Simulation summary

compound	symmetry	system	experiment	theory	remark	highest-frequency Γ mode without LO–TO splitting [cm⁻¹]
Mo2Al	Fm-3m	-	-	SevenNet-l3i5 (machine-learned potential)	without LO-TO splitting	365
PdSeS	P21/c	+1% uniaxial strain along [001]	-	r2SCAN+rVV10	without LO-TO splitting	446
Bi2 Se1 Te2	R-3m, No. 166	-3% biaxial strain in the (0001) plane	unstrained Bi2 Se1 Te2 (R-3m): highest zone-centre phonon 154.7 cm⁻¹ (4 K, Raman scattering)	LDA	without LO-TO splitting	161
MoSe2	-	sheet, +1.5% biaxial strain in its plane	-	GFN1-xTB (tight binding)	without LO-TO splitting	296
trigonal Te	P3121	-	highest zone-centre phonon 140 cm⁻¹ (trigonal, 300 K, Raman scattering)	r2SCAN+D4	without LO-TO splitting	139
Al1 Li2 Pb1	P4/mmm, No. 123	-	-	PBE	without LO-TO splitting	338
C1 Ge7	P3m1, No. 156	-	-	PBEsol	without LO-TO splitting	623
Al2 Ga3 In1 N6	P-4m2, No. 115	-1.5% biaxial strain in the (001) plane	-	PBE	without LO-TO splitting	772
ordered Cd0.5Zn0.5Te	P3m1, No. 156	-	-	bond-order (force field)	without LO-TO splitting	225
Mg1 S4 Se1 Zn4	R3m, No. 160	-	-	PBEsol	without LO-TO splitting	387
Li2 O4 Pb1 Si1	P3121, No. 152	-	-	MACE-MPA-0 (machine-learned potential)	without LO-TO splitting	860
CuAu-type PtNi	-	at 16 GPa	-	MEAM (force field)	without LO-TO splitting	279
Mg2Pb4S5Se	P3m1	-	-	PET-OMat-S (machine-learned potential)	without LO-TO splitting	327
Bi2 Hg1 Pb1	P3m1, No. 156	-	-	PET-MAD-S 1.6 (machine-learned potential)	without LO-TO splitting	122
zirconium silicon sulfide	P4/nmm, No. 129	+2.4% biaxial strain in the (001) plane, other dimensions held	unstrained ZrSiS (tetragonal PbFCl-type, P4/nmm): highest zone-centre phonon 347 cm⁻¹ (single crystal, 300 K, Raman spectroscopy)	PBE	without LO-TO splitting	325
CdI2-type hafnium diselenide	-	-	-	MACE-MPA-0+D3(BJ) (machine-learned potential)	without LO-TO splitting	212
Ge1 Si5	P3m1, No. 156	-	-	GFN1-xTB (tight binding)	without LO-TO splitting	445
C2 Hf1 Ta1	P4/mmm, No. 123	-	-	MACE-MPA-0 (machine-learned potential)	without LO-TO splitting	638
hcp Au	P63/mmc	+1.6% biaxial strain in the (11-20) plane, other dimensions held	-	PET-OMat-S (machine-learned potential)	without LO-TO splitting	118
wurtzite zinc selenide	P63mc, No. 186	-	ZnSe (zinc blende, F-43m): highest zone-centre phonon 205 cm⁻¹ (powder, 300 K, Raman scattering)	PBE	without LO-TO splitting	202
Mo1 Pt4 Ti1	F-43m, No. 216	-	-	EAM (force field)	without LO-TO splitting	219
As1 Ga2 In1 P2	Imm2, No. 44	-	-	GFN1-xTB (tight binding)	without LO-TO splitting	344
cobalt sulfate	Cmcm, No. 63	at 4.5 GPa	-	PET-OMat-S (machine-learned potential)	without LO-TO splitting	1172
I1 Mg1 Sc1 Se2	I-4m2, No. 119	at 4.5 GPa	-	PET-OMAD-S+D3(BJ) (machine-learned potential)	without LO-TO splitting	351